Simulation summary

* parakeldyshite (Na2ZrSi2O7) (space group P-1): r²SCAN magnetic moment 0.00 Bohr magnetons per atom
* Rb5InPb8 (space group R-3m): r²SCAN+rVV10 magnetic moment 0.00 Bohr magnetons per atom
* Fe2YB2 (space group I4/mmm): r²SCAN (remark: the magnetic order is undecided) magnetic moment 0.59 Bohr magnetons per atom
* KScTe2 (space group R-3m): GGA-PBE density ρ 4.27 g/cc, ΔE vs. competing phases -76 meV per atom, cohesive energy per atom 3.72 eV/atom
* Y2ZrO2S2 (space group P63/mmc): r²SCAN magnetic moment 0.00 Bohr magnetons per atom
* Al2RuCa (space group Cmcm): r²SCAN magnetic moment 0.00 Bohr magnetons per atom
* PdFe6LiN2 (space group Immm): r²SCAN density ρ 7.11 g/cc, cohesive energy per atom 4.48 eV/atom, total DOS at the Fermi energy 0.24 per eV per atom
* AgHgF7 (space group Imma): GGA-PBE E_f -0.96 eV/atom
* TaMnN2 (space group R-3m): r²SCAN magnetic moment 1.02 Bohr magnetons per atom
* CaLiSb (space group Pnma): r²SCAN density ρ 3.80 g/cc, cohesive energy per atom 3.18 eV/atom
* MnYCaGe2 (space group Cmcm), double counting: fixed, kelvin: 600: PBEsol+DMFT at 600 K with a fixed double counting, paramagnetic gap in the paramagnetic DMFT spectral function 0.0 eV, largest long-time local moment (z component, paramagnetic DMFT) 3.5 Bohr magnetons, largest instantaneous local magnetic moment along one axis from DMFT 3.63 Bohr magnetons
* Ti2NiN2 (space group I4/mmm): r²SCAN B_0 256 GPa
* EuHfZr2N4 (space group R-3m): r²SCAN density ρ 9.20 g/cc, ΔE vs. competing phases 22 meV per atom, cohesive energy per atom 6.71 eV/atom, total DOS at the Fermi energy 0.28 per eV per atom
* TlOH (thallous hydroxide) (space group R3m): rev-vdW-DF2 density ρ 6.56 g/cc; vs observed: TlOH (phase not stated): density 7.44 g/cm³ (298 K)
* δ-strontium metasilicate: r²SCAN magnetic moment 0.00 Bohr magnetons per atom
* Ta2Ir2InSb (space group I-42d): GGA-PBE magnetic moment 0.00 Bohr magnetons per atom
* LaIrIn5 (space group P4/mmm), no spin: r²SCAN E_f -0.53 eV/atom
* rock salt silver(I) bromide: HSE calculated smallest direct gap 3.82 eV; vs observed: AgBr (phase not stated): smallest direct gap 4.44 eV (4.2 K, exciton peak plus binding energy, optical absorption)
* AlCuNb (space group Imma): r²SCAN E_f -0.36 eV/atom
* PbInYbLi (space group Pmmm): r²SCAN E_f -0.48 eV/atom
* CsCl-type PdLi (space group Pm-3m): the RPA on formation and cohesion (on PBEsol's orbitals) atomisation energy per atom within the random phase approximation (RPA) 2.89 eV/atom, formation energy E_f at the RPA level -0.39 eV/atom
* Te (space group Im-3m): GGA-PBE density ρ 7.42 g/cc, ΔE vs. competing phases 312 meV per atom, cohesive energy per atom 2.10 eV/atom, total DOS at the Fermi energy 0.81 per eV per atom; vs observed: Te (P3121): cohesive energy 196.7 kJ/mol (standard enthalpy of atomisation); Te (hcp): density 6240 kg/m³
* KCrMoF7 (space group P21/m): GGA-PBE density ρ 2.58 g/cc, ΔE vs. competing phases 74 meV per atom, cohesive energy per atom 4.46 eV/atom
* manganese metagermanate ilmenite: DFT (r²SCAN) energy gap E_g of the r²SCAN calculation used as input to G₀W₀ 2.03 eV
* MoUPa2 (space group Fm-3m): GGA-PBE highest magnetic moment on any atom 1.31 Bohr magnetons, magnetic polarization J 0.39 T, unsigned degree of spin polarisation at E_F 30 %, energy gain of the FM state over the most stable alternative spin configuration 65 meV per magnetic atom
* LiBO2 (lithium metaborate) (space group I-42d): HSE calculated smallest direct gap 9.28 eV; vs observed: LiBO2 (P21/c): optical gap 7.56 eV (vacuum-UV transmission cutoff)
* monoclinic Cu2SiS3 (space group Cc): r²SCAN+rVV10 density ρ 4.04 g/cc, ΔE vs. competing phases 3 meV per atom, cohesive energy per atom 4.27 eV/atom; vs observed: density 3.63 g/cm³ (low-temperature)
* NaCl (table salt) (space group R3m): DFT-LDA E_f -1.88 eV/atom; vs observed: NaCl (Fm-3m): formation enthalpy -411 kJ/mol (298 K, bomb calorimetry)
* Lu2B4O12C2 (space group P-1): r²SCAN calculated band gap E_g 3.67 eV
* RuCrAs (space group P-62m): r²SCAN magnetic moment 0.00 Bohr magnetons per atom
* orthorhombic antiperovskite Ba3SiO: r²SCAN magnetic moment 0.00 Bohr magnetons per atom
* alpha-MgH2 (space group P42/mnm): an optimally tuned hybrid calculated band gap E_g 6.31 eV